1. rhombohedral MgCdZnO3 [R3m]: SevenNet-l3i5+D3(BJ) (machine-learned potential) volume 13.5 Å³/atom
2. tetragonal LuB2C2 [P4/mbm]: DFT (PBEsol) volume 9.5 Å³/atom [measured: volume = 9.76 Å³/atom (diffraction)]
3. monoclinic MgCd2SeTe2 [Cm], at 4 GPa: DFT (PBEsol) volume 29.3 Å³/atom
4. cubic Pt2SiGe3 [Pn-3m]: rMS-RPBEl volume 17.6 Å³/atom
5. hexagonal Ba3Sr [P-6m2]: HSE06 hybrid DFT volume 65.3 Å³/atom
6. tetragonal MgZnSe2 [P-4m2], at 4 GPa: PBEsol+D3(BJ) volume 22.1 Å³/atom
7. monoclinic Sb2O3 (antimony trioxide) [P2_1/c], (010) in-plane biaxial strain of -2.4%: r2SCAN+D3(BJ) (remark: doubtful: it relaxed to a cell whose proportions differ from the given one's by over 8%) volume 17.4 Å³/atom [measured: unstrained Sb2O3 (Fd-3m): volume = 17.34 Å³/atom (diffraction)]
8. face-centered cubic gold: HSE06 hybrid DFT volume 17.6 Å³/atom [measured: volume = 16.88 Å³/atom (293 K, diffraction)]
9. orthorhombic BaCoIrAs2 [F222]: r2SCAN meta-GGA volume 20.5 Å³/atom
10. orthorhombic GaAl2P3 [Imm2], +1% uniaxial strain parallel to [100]: DFT (PBEsol) volume 20.5 Å³/atom
11. double perovskite Cs2NaScBr6: DFT (PBEsol) volume 33.1 Å³/atom
12. rhombohedral HfNF [R-3m]: HSE06 hybrid DFT volume 11.6 Å³/atom
13. hexagonal GdTmIn [P6_3/mmc]: r2SCAN meta-GGA volume 28.7 Å³/atom
14. tetragonal Sc4Co [I4/m], (100) in-plane biaxial strain of +1%: MACE-MPA-0 (machine-learned potential) volume 21.1 Å³/atom
15. monoclinic ZrTaC [P2_1/m]: r2SCAN meta-GGA volume 15.3 Å³/atom
16. hexagonal Sc2Ge [P6_3/mmc]: SevenNet-l3i5 (machine-learned potential) volume 19.6 Å³/atom
17. trigonal TaNb2TiC4 [P3m1]: r2SCAN meta-GGA volume 12.7 Å³/atom
18. Zr2SiAsTe2 [P-4m2]: rVV10 volume 24.1 Å³/atom
19. tetragonal Pb2ClF5 [I4mm]: r2SCAN meta-GGA volume 24.4 Å³/atom
20. triclinic Tl3InH4S4 [P1]: rVV10 volume 23.7 Å³/atom
21. orthorhombic VCrB2 [Amm2]: PET-MAD-S 1.6 (machine-learned potential) volume 8.6 Å³/atom
22. rhombohedral AlB3As4 [R3m]: MACE-MPA-0 (machine-learned potential) volume 15.8 Å³/atom
23. Ti2Sn [I4/mmm]: PET-OMat-S (machine-learned potential) volume 18.5 Å³/atom [measured: Ti2Sn (P63/mmc): volume = 17.81 Å³/atom (diffraction)]
24. orthorhombic Sc3Se2S [Immm], -1% uniaxial strain parallel to [001]: SevenNet-0 (machine-learned potential) volume 19.6 Å³/atom
25. tetragonal Cs3Au2Br [P4/mmm]: rMS-RPBEl volume 47.1 Å³/atom
26. HInO2 [R3m]: r2SCAN meta-GGA volume 11.1 Å³/atom [measured: HInO2 (Pmn21): volume = 9.80 Å³/atom (diffraction)]
27. tetragonal Pd2PtAl [P4/mmm]: r2SCAN meta-GGA volume 14.5 Å³/atom
28. tetragonal CrPt [P4/mmm]: MACE-MPA-0 (machine-learned potential) (remark: not the ground state) volume 14.4 Å³/atom
29. HfNi2Si2 [I4/mmm], at 10 GPa: WC volume 12.7 Å³/atom
30. orthorhombic CuC2N3 (copper(I) dicyanamide) [Cmcm]: SevenNet-l3i5+D3(BJ) (machine-learned potential) (remark: doubtful: it relaxed to a cell whose proportions differ from the given one's by over 8%) volume 12.6 Å³/atom
31. tetragonal LaPdNiP2 [I-4m2]: MACE-MPA-0 (machine-learned potential) volume 16.5 Å³/atom
32. monoclinic Sc2VC2 [C2/c]: HSE06 hybrid DFT volume 13.4 Å³/atom